Computed values

Within DFT (r2SCAN), Ba$_2$Nb$_{15}$O$_{32}$ (R$\bar{3}$) is found to have an arithmetic mean of the phonon frequencies of 347 cm-1, a Debye temperature from the mean phonon frequency of 665 K, a width of the largest phonon bandgap of 24 cm-1, a ZPE of 64.5 meV/atom and a heat capacity per unit mass at constant volume and 298 K of 0.435 J g⁻¹ K⁻¹.

Within DFT (r2SCAN), Cu3Mo2O8(OH)2 (P-1) is found to have a Cu-projected mean phonon frequency of 196 cm-1, a Mo-projected mean phonon frequency of 292 cm-1, an O-projected mean phonon frequency of 438 cm-1 and a H-projected mean phonon frequency of 1676 cm-1.

When CaCu3Ru4O12 (Im-3) is measured, the Debye temperature is 519 K (polycrystal, calorimetric, T³ term of the heat capacity). A-site-ordered perovskite CaCu$_3$Ru$_4$O$_{12}$ was studied in DFT (r2SCAN), where its arithmetic mean of the phonon frequencies equals 353 cm-1, its Debye temperature from the mean phonon frequency equals 676 K, its width of the largest phonon bandgap equals 38 cm-1, its ZPE equals 65.6 meV/atom and its heat capacity per unit mass at constant volume and 298 K equals 0.466 J g⁻¹ K⁻¹.

Within DFT (r2SCAN), YBiO3 (R-3) is found to have an Y-projected mean phonon frequency of 189 cm-1, a Bi-projected mean phonon frequency of 105 cm-1 and an O-projected mean phonon frequency of 353 cm-1.